Rb4Zn7As7 (Cmcm): calculated and measured properties

Volume
- lab: 25.44 Å³/atom (173 K, diffraction)
- calculated, r2SCAN+rVV10: 24.76 Å³/atom